DFT results

According to DFT (r2SCAN), Mo<sub>2</sub>N<sub>2</sub>Ti (No. 166) has a ρ<sub>calc</sub> of 8.00 g cm⁻³, an E<sub>coh</sub> of 5.99 eV per atom and a density of states at the Fermi level of 0.47 per eV per atom.

As measured, BiI0.5Br0.5 (alloy, C2/m) has a band gap of 0.1 eV (77 K, laser ARPES on cleaved). According to HSEsol, ordered BiI<sub>0.5</sub>Br<sub>0.5</sub> (No. 12) has a theoretical minimum direct energy gap of 1.05 eV, a ρ<sub>calc</sub> of 7.03 g cm⁻³ and a ΔE vs. competing phases of 20 meV per atom.

At the the learned potential PET-OMat, at its own relaxed structure and not DFT's level, monoclinic CuIr2Tb2Si (C2/m, no. 12) shows a V<sub>0</sub> (MLIP-relaxed structure) of 17.27 Å³ per atom, a MLIP formation energy (MLIP-relaxed structures) of -0.752 eV per atom and a machine-learned force field energy above the hull of competing phases at MLFF-optimised geometries of 74 meV per atom.

According to PBEsol+DMFT at 600 K with U = 6.5 eV, Mn<sub>2</sub>O<sub>5</sub>S (No. 141) (u: 6.5, double counting: following, kelvin: 600) has a magnetic-ion contribution to the states at the poorer edge of the DMFT gap (0 if there is no gap or a wide band sets it) of 0.0 %.

According to DFT (r2SCAN), Mg2TcO4 (C2/c) has a heat of formation of -2.4 eV per atom.

According to DFT (PBE), Be<sub>4</sub>F<sub>6</sub>O (No. 146) has a magnetization M of 0.0 Bohr magnetons per atom.

At the r2SCAN+U level, F<sub>6</sub>VZr (No. 74) (remark: the magnetic order is undecided) shows a maximum local moment m<sub>max</sub> of 2.20 Bohr magnetons, a magnetization of 0.00 T and an energy advantage of parallel spin alignment over the best alternative arrangement of -0.7 meV per magnetic atom.

According to DFT (PBEsol), Na2ZnSe2 (Ibam) has a mean atomic volume of 23 Å³ per atom.